wurtzite LiCl was studied in PBEsol, where its density equals 1.749 g/cm³, its mean distance to the nearest neighbour equals 2.355 Å, its lattice constant a equals 3.882 Å, its lattice constant c equals 6.167 Å and its mean distance from the Li site to its 4 nearest neighbours equals 2.356 Å. Experiment gives LiCl (P63mc) a = 3.852, c = 6.118 Å (film, 223 K, powder X-ray diffraction). Experiment gives LiCl (rock salt, Fm-3m) a density of 2.068 g/cm³ (295 K, X-ray density). Within PBE+D3(BJ), HfGeS3Se in P3m1 is found to have a density of 5.565 g/cm³, a mean distance to the nearest neighbour of 2.507 Å, a lattice constant a of 3.538 Å, a lattice constant c of 11.74 Å and a mean distance from the Hf site to its 6 nearest neighbours of 2.583 Å. Within PBEsol, TiPdNi2Si4 in Pm, monoclinic is found to have a density of 6.035 g/cm³, a mean distance to the nearest neighbour of 2.373 Å, a lattice constant a of 5.702 Å, a lattice constant b of 2.939 Å, a lattice constant c of 6.306 Å and a β of the conventional cell of 90.83 °. SrAl2PbO6 in R32 was studied in PBEsol, where its density equals 6.965 g/cm³, its mean distance to the nearest neighbour equals 1.979 Å, its lattice constant a equals 5.309 Å, its lattice constant c equals 13.03 Å and its mean distance from the Pb site to its 3 nearest neighbours equals 2.180 Å. CdHgBe3Se5 in Imm2, orthorhombic was studied in PBE, where its density equals 5.592 g/cm³, its mean distance to the nearest neighbour equals 2.355 Å, its lattice constant a equals 3.874 Å, its lattice constant b equals 3.874 Å, its lattice constant c equals 29.08 Å and its mean distance from the Be site to its 4 nearest neighbours equals 2.286 Å. SnSc2Se4 in I-4m2, tetragonal was studied in r2SCAN, where its density equals 4.905 g/cm³, its mean distance to the nearest neighbour equals 2.685 Å, its lattice constant a equals 5.629 Å, its lattice constant c equals 11.21 Å and its mean distance from the Sc site to its 6 nearest neighbours equals 2.766 Å. Within PBEsol, Hf2CS MAX phase in P63/mmc is found to have a density of 11.44 g/cm³, a mean distance to the nearest neighbour of 2.368 Å, a lattice constant a of 3.351 Å, a lattice constant c of 11.97 Å and a mean distance from the Hf site to its 3 nearest neighbours of 2.279 Å. When Hf2CS (P63/mmc) is measured, a = 3.36, c = 11.99 Å (MAX phase). Within rev-vdW-DF2, BaSnO2 in Pma2, orthorhombic is found to have a density of 6.056 g/cm³, a mean distance to the nearest neighbour of 2.210 Å, a lattice constant a of 5.060 Å, a lattice constant b of 5.677 Å, a lattice constant c of 5.499 Å and a mean distance from the Ba site to its 4 nearest neighbours of 2.724 Å. MoTaSe4 in P-6m2 was studied in rev-vdW-DF2, where its density equals 7.707 g/cm³, its mean distance to the nearest neighbour equals 2.573 Å, its lattice constant a equals 3.377 Å, its lattice constant c equals 12.93 Å and its mean distance from the Ta site to its 6 nearest neighbours equals 2.592 Å. K4GaTaCl12 in R-3m, rhombohedral was studied in PBEsol, where its density equals 2.829 g/cm³, its mean distance to the nearest neighbour equals 2.529 Å, its lattice constant a equals 6.954 Å and its mean distance from the Ga site to its 6 nearest neighbours equals 2.373 Å. cubic LaAlO3 ((001) in-plane biaxial strain of -0.8%) was studied in LDA, where its density equals 6.835 g/cm³, its mean distance to the nearest neighbour equals 2.016 Å, its shortest distance from La to its first shell of neighbours equals 2.627 Å, its longest distance from La to its first shell of neighbours equals 2.645 Å and its strain normal to the (001) plane equals 0.583 %. Experiment gives unstrained LaAlO3 (perovskite, R-3c) a density of 6.532 g/cm³ (from unit-cell volume). Mg3AsH3 in Pm-3m, cubic was studied in PBEsol, where its density equals 2.131 g/cm³, its mean distance to the nearest neighbour equals 2.450 Å, its lattice constant a equals 4.899 Å and its mean distance from the As site to its 6 nearest neighbours equals 2.450 Å. SO2 in P43212, tetragonal was studied in PBEsol, where its density equals 1.781 g/cm³ and its mean distance to the nearest neighbour equals 1.454 Å. When SO2 (phase not stated) is measured, the density is 1.928 g/cm³ (82 K). Within r2SCAN, cubic SrZrO3 in Pm-3m is found to have a density of 5.268 g/cm³, a mean distance to the nearest neighbour of 2.247 Å, a lattice constant a of 4.150 Å and a mean distance from the Zr site to its 6 nearest neighbours of 2.075 Å. Experiment gives it a density of 5.48 g/cm³ (cubic perovskite, pycnometry) and a = 4.154 Å (cubic perovskite, high-temperature phase, stable above 1360 K). Within PBE, RuO2 in P42/mnm is found to have a density of 6.951 g/cm³, a mean distance to the nearest neighbour of 1.953 Å, a lattice constant a of 4.518 Å, a lattice constant c of 3.115 Å and a mean distance from the Ru site to its 6 nearest neighbours of 1.979 Å. Experiment gives RuO2 (P42/mnm) a density of 6.97 g/cm³ (rutile) and a = 4.51, c = 3.11 Å (tetragonal). Within PBE, Hg2SSe in R-3m, rhombohedral is found to have a density of 9.221 g/cm³, a mean distance to the nearest neighbour of 2.829 Å, a lattice constant a of 4.020 Å, a lattice constant c of 19.77 Å and a mean distance from the Hg site to its 6 nearest neighbours of 2.847 Å.